Simulation summary

Task: estimate the SevenNet-0 (machine-learned potential) result for In$_{4}$NSb$_{3}$ [P3m1] (remark: without LO-TO splitting).
Answer: highest Γ-point phonon frequency 495 cm⁻¹

Q: What does LC-ωPBE give for Li$_{3}$LaAs$_{2}$ [P$\bar{3}$m1] (remark: without LO-TO splitting)?
A: The highest Γ-point phonon frequency is 426 cm⁻¹.

Q: What does HSE06+D3(BJ) give for ZrSn$_{3}$S$_{7}$Se [P3m1] (remark: without LO-TO splitting)?
A: The highest Γ-point phonon frequency is 373 cm⁻¹.

Q: What does PBEsol give for Pb$_{3}$Si$_{2}$ [R$\bar{3}$m] (remark: without LO-TO splitting)?
A: The highest Γ-point phonon frequency is 418 cm⁻¹.

Q: What does r2SCAN give for In$_{4}$N$_{3}$P [P3m1] (remark: without LO-TO splitting)?
A: The highest Γ-point phonon frequency is 553 cm⁻¹.

Q: What does HSE06 give for Ni$_{2}$In$_{3}$ [P$\bar{3}$m1] (remark: without LO-TO splitting)?
A: The highest Γ-point phonon frequency is 208 cm⁻¹.

Task: estimate the optB88-vdW result for Cu2S [Pn-3m] (remark: without LO-TO splitting).
Answer: highest Γ-point phonon frequency 422 cm⁻¹

Task: estimate the r2SCAN+D3(BJ) result for SbBiTeSe2 [Cm] (remark: without LO-TO splitting).
Answer: highest Γ-point phonon frequency 186 cm⁻¹
In experiments on SbBiTeSe2 (alloy, R-3m), the highest zone-centre phonon is 186.6 cm⁻¹ (5 K, Raman).

Q: What does MACE-MPA-0 (machine-learned potential) give for BeOsPb [I4mm] (remark: without LO-TO splitting)?
A: The highest Γ-point phonon frequency is 419 cm⁻¹.

Q: What does r2SCAN give for CdMgPt$_{2}$Al [I$\bar{4}$m2] (remark: without LO-TO splitting)?
A: The highest Γ-point phonon frequency is 397 cm⁻¹.

Q: What does PBEsol+U give for AuCu$_{2}$VSe$_{4}$ [P$\bar{4}$2m] (remark: without LO-TO splitting)?
A: The highest Γ-point phonon frequency is 336 cm⁻¹.

Q: What does SevenNet-0 (machine-learned potential) give for Ca$_{2}$AgCd [Fm$\bar{3}$m] (remark: without LO-TO splitting)?
A: The highest Γ-point phonon frequency is 157 cm⁻¹.